Q: What does BEEF-vdW give for TiFe2Sn (No. 123) (constrained to the TiFe2Al lattice)?
A: The maximum local spin moment is 0.000 μB.

Task: estimate the DFT-PBEsol result for Rb2MgMnF6 (No. 123) (+1% (001) biaxial strain) (remark: not the ground state).
Answer: maximum local spin moment 4.111 μB, energy relative to the unstrained structure 1.069 meV/atom and average in-plane normal stress (+ tensile, − compressive) 1.255 GPa

Q: What does HLE16 give for carbon disulphide (No. 136) (2 GPa)?
A: The calculated E_g (direct) is 3.127 eV.

Q: What does DFT-PBEsol give for GaP (R-3m) (+4.5% shear strain between [11-20] and [1-100]) (remark: doubtful)?
A: The average ε_∞ is 12.74 and the directionally averaged long-wavelength refractive index is 3.570.
In experiments on unstrained GaP (F-43m), the refractive index is 2.964 (at 10000 nm). In experiments on unstrained GaP (cubic, F-43m), the electronic permittivity is 9.11.

Task: estimate the r2SCAN+D3(BJ) result for BiOF (R-3m).
Answer: calculated E_g 3.49 eV
Experimentally, BiOF (P4/nmm) has a band gap of 3.64 eV (optical gap).

Q: What does GFN1-xTB (tight binding) give for GeC (P3m1) (-1% biaxial strain in the (0001) plane) (remark: doubtful: it relaxed to a cell whose proportions differ from the given one's by over 8%)?
A: The near-Fermi-level density of states (DOS, window half-width ≈ 0.2 eV) is 0.210 states/eV per atom, the energy relative to the unstrained structure is 3.134 meV/atom and the average in-plane normal stress (+ tensile, − compressive) is -3.786 GPa.

Q: What does DFT-HSE06 give for rhombohedral AgBiSe2 (R-3m)?
A: The absorption edge at α = 10 μm⁻¹ is 1.914 eV, the R at 589 nm is 46.98 %, the 589 nm refractive index is 5.219, the k (589 nm) is 0.835, the 193 nm refractive index is 0.946 and the k (193 nm) is 1.528.

Q: What does HSE12s give for Sr2Al2Te5 (No. 164)?
A: The calculated E_g is 0.87 eV.

Q: What does DFT-r2SCAN give for TiMnO3-II ((0001) plane strained biaxially by -2.4%, remaining dimensions unchanged) (remark: doubtful)?
A: The energy relative to the unstrained structure is 19.21 meV/atom.

Task: estimate the DFT-PBEsol result for PbZnTe2 (No. 166) (1.5 GPa).
Answer: near-Fermi-level density of states (DOS, window half-width ≈ 0.2 eV) 0.232 states/eV per atom and average Fermi velocity 6.334 10⁵ m/s

Q: What does sX-LDA give for MgHfSi2O7 (No. 5)?
A: The calculated E_g (direct) is 6.384 eV and the median of the optical transition energies is 12.89 eV.

Task: estimate the DFT-HSE06 result for Fe3Co3Pt4 (No. 156).
Answer: magnetic moment 1.75 μB per atom

Task: estimate the vdW-DF result for bcc chromium metal (-0.5% (001) biaxial strain).
Answer: near-Fermi-level density of states (DOS, window half-width ≈ 0.2 eV) 0.689 states/eV per atom and average Fermi velocity 5.464 10⁵ m/s

Q: What does WC give for BaGa2HfO6 (No. 148) (remark: doubtful)?
A: The hole eff. mass (directional harmonic avg.) is 1.794 m_0.

Q: What does DFT-r2SCAN give for Fe3In (No. 223) (constrained to the Fe3Cd lattice)?
A: The average distance from each atom to its closest neighbor is 2.485 Å and the average In-site bond length (12 nearest neighbors) is 2.699 Å.

Task: estimate the DFT-r2SCAN result for Sc5PdAl4 (No. 123).
Answer: E_form -0.59 eV per atom

Q: What does DFT-HSE06 give for Ba2MnP2O8 (No. 12) (+0.8% (001) biaxial strain)?
A: The magnetic moment is 0.38 μB per atom.

Q: What does DFT-PBEsol give for Ba4Pt (No. 221) (+1.5% (001) biaxial strain)?
A: The cell volume per atom is 49.4 Å3/atom.

Task: estimate the SevenNet-0+D3(BJ) (machine-learned potential) result for Sr2ScTaO6 (No. 123).
Answer: E_form -3.27 eV per atom

Q: What does HSEsol give for Tl2BaPb2Te4 (No. 12)?
A: The calculated E_g (direct) is 1.140 eV.

Task: estimate the rVV10 result for C9H5N (P-1) (at 3 GPa).
Answer: cell volume per atom 9.2 Å3/atom
When C9H5N (P-1) at ambient pressure is measured, the volume is 11.28 Å³/atom (120 K, diffraction).

Q: What does DFT-PBEsol give for Mn2FeNi2CoAl2 (P-4m2) (on the lattice of Mn2FeIr2CoAl2)?
A: The average distance from each atom to its closest neighbor is 2.518 Å and the average Ni-site bond length (8 nearest neighbors) is 2.523 Å.

Q: What does DFT (LDA) give for rock-salt yttrium monophosphide (No. 225)?
A: The cell volume per atom is 21.5 Å3/atom.
In the lab, YP (Fm-3m) shows a volume of 22.69 Å³/atom (diffraction).

Q: What does r2SCAN+D3(BJ) give for C18H10Cl2N2O4 (No. 14)?
A: The cell parameter a is 12.05 Å, the unit-cell parameter c is 17.45 Å, the ρ_calc is 1.798 g/cm^3, the average distance from each atom to its closest neighbor is 1.201 Å, the β (conventional cell) is 114.1 ° and the shortest center-to-vertex distance in the N coordination polyhedron is 1.085 Å.

Task: estimate the DFT-r2SCAN result for CoNi3Pd2 (No. 156).
Answer: magnetic moment 0.78 μB per atom

Task: estimate the HSE12 result for PbHfS3 (No. 148) (constrained to the BaHfS3 lattice).
Answer: absorption edge at α = 10 μm⁻¹ 3.057 eV, R at 589 nm 25.17 %, 589 nm refractive index 3.014, k (589 nm) 0.000, 193 nm refractive index 1.718 and k (193 nm) 1.649

Task: estimate the MACE-MPA-0 (machine-learned potential) result for Sr2CuO2ClBr (No. 107).
Answer: bulk modulus 49 GPa

Task: estimate the rev-vdW-DF2 result for W2V2STe7 (No. 156).
Answer: cell volume per atom 24.2 Å3/atom

Task: estimate the DFT-r2SCAN result for Ag2Bi2SeS5 (No. 8) (3 GPa) (remark: doubtful: the average over energy may be far from the value at the Fermi level itself, and can even change the other way).
Answer: near-Fermi-level density of states (DOS, window half-width ≈ 0.2 eV) 0.455 states/eV per atom

Q: What does MACE-MPA-0 (machine-learned potential) give for Ni2PdIn2 (No. 156)?
A: The second-order elastic constant C44 is 33.34 GPa, the Hill-averaged Poisson ratio is 0.351, the v_L (polycrystal) is 4.088 km/s, the polycrystalline transverse sound velocity is 1.960 km/s and the Debye temperature (elastic) is 255.0 K.

Q: What does PBEsol+D3(BJ) give for CBrN (No. 59) (1.5 GPa) (remark: without LO-TO splitting)?
A: The highest optical phonon frequency at Γ is 2176 1/cm.

Q: What does r2SCAN+rVV10 give for Ti4PtNiAl6 (No. 44) ((001) plane strained biaxially by +1%, remaining dimensions unchanged)?
A: The near-Fermi-level density of states (DOS, window half-width ≈ 0.4 eV) is 0.667 states/eV per atom, the energy relative to the unstrained structure is 3.011 meV/atom and the average in-plane normal stress (+ tensile, − compressive) is 3.060 GPa.